First-principles data

formula, space group, experiment, functional, remark, result
trigonal Zn₂Mn₇S₉, P3m1, -, r2SCAN meta-GGA, -, maximum local magnetic moment 4.12 μ_B; magnetisation μ0M 0.00 T; energetic preference for ferromagnetism over the lowest-lying alternative ordering -184 meV per magnetic atom
rhombohedral SrVF₆, R3̄, -, r²SCAN+rVV10, the magnetic order is undecided, maximum local magnetic moment 0.76 μ_B; magnetisation μ0M 0.12 T; energetic preference for ferromagnetism over the lowest-lying alternative ordering 0.0 meV per magnetic atom
rhombohedral TiF₃, -, -, r2SCAN meta-GGA, -, maximum local magnetic moment 0.72 μ_B; magnetisation μ0M 0.21 T; energetic preference for ferromagnetism over the lowest-lying alternative ordering 2 meV per magnetic atom
double perovskite La₂FeIrO₆, -, -, r²SCAN+U, -, maximum local magnetic moment 3.91 μ_B; magnetisation μ0M 0.00 T; energetic preference for ferromagnetism over the lowest-lying alternative ordering -10 meV per magnetic atom
B2 VFe, -, "ordered moment 0.9 μB (for Fe, ordered alloy, sublattice average, slight atomic disorder, neutron diffraction), saturation moment per atom 0.49 μB (CuZn type, 0 K, ordered state)", DFT (PBE), -, maximum local magnetic moment 1.16 μ_B; magnetisation μ0M 0.39 T; unsigned degree of spin polarisation at EF 64 %; energetic preference for ferromagnetism over the lowest-lying alternative ordering 13 meV per magnetic atom
monoclinic FeSbOF₆, Cc, -, r²SCAN+U, -, maximum local magnetic moment 3.88 μ_B; magnetisation μ0M 0.00 T; energetic preference for ferromagnetism over the lowest-lying alternative ordering -43 meV per magnetic atom
Mn4Ni3Cu3Si2, P-6m2, -, r2SCAN meta-GGA, -, maximum local magnetic moment 3.92 μ_B; magnetisation μ0M 0.00 T; unsigned degree of spin polarisation at EF 0.0 %; energetic preference for ferromagnetism over the lowest-lying alternative ordering -62 meV per magnetic atom
triclinic MnCrTi₂O₆, P1, -, r²SCAN+U, -, maximum local magnetic moment 4.11 μ_B; magnetisation μ0M 0.11 T; energetic preference for ferromagnetism over the lowest-lying alternative ordering -55.2 meV per magnetic atom
hexagonal GdPdSi, P6̄m2, -, r2SCAN meta-GGA, -, maximum local magnetic moment 7.09 μ_B; magnetisation μ0M 0.00 T; unsigned degree of spin polarisation at EF 0.0 %; energetic preference for ferromagnetism over the lowest-lying alternative ordering -8 meV per magnetic atom
EuCuAs, I41md, "EuCuAs (P63/mmc): ordered moment 6.95 μB (for Eu, at 1.5 K, by neutron diffraction, on a powder); EuCuAs (hexagonal Ni2In-type, P63/mmc): saturation moment per atom 2.333 μB (single crystal, in a saturating field, 2 K, vibrating sample magnetometry)", DFT (PBE), -, maximum local magnetic moment 6.75 μ_B; magnetisation μ0M 1.28 T; unsigned degree of spin polarisation at EF 100 %; energetic preference for ferromagnetism over the lowest-lying alternative ordering 25 meV per magnetic atom
orthorhombic Cs₂CuO₂, Ibam, -, r²SCAN+rVV10, -, maximum local magnetic moment 0.58 μ_B; magnetisation μ0M 0.00 T; energetic preference for ferromagnetism over the lowest-lying alternative ordering -5.7 meV per magnetic atom
Zr7Mn2Te2, Imm2, -, r2SCAN meta-GGA, -, maximum local magnetic moment 2.81 μ_B; magnetisation μ0M 0.00 T; unsigned degree of spin polarisation at EF 0.0 %; energetic preference for ferromagnetism over the lowest-lying alternative ordering -48 meV per magnetic atom
hexagonal UMgGa, P6̄2m, -, r2SCAN meta-GGA, the magnetic order is undecided, maximum local magnetic moment 2.65 μ_B; unsigned degree of spin polarisation at EF 67 %
BaTcP, P4/nmm, -, r2SCAN meta-GGA, -, maximum local magnetic moment 0.20 μ_B; magnetisation μ0M 0.07 T; unsigned degree of spin polarisation at EF 11 %; energetic preference for ferromagnetism over the lowest-lying alternative ordering 5 meV per magnetic atom
cubic U₃SiN, Pm3̄m, -, r2SCAN meta-GGA, -, maximum local magnetic moment 1.61 μ_B; magnetisation μ0M 0.00 T; unsigned degree of spin polarisation at EF 0.0 %; energetic preference for ferromagnetism over the lowest-lying alternative ordering -40 meV per magnetic atom
rhombohedral NiFe₂TcO₆, R3, -, r²SCAN+U, -, maximum local magnetic moment 3.88 μ_B; magnetisation μ0M 0.56 T; energetic preference for ferromagnetism over the lowest-lying alternative ordering -208 meV per magnetic atom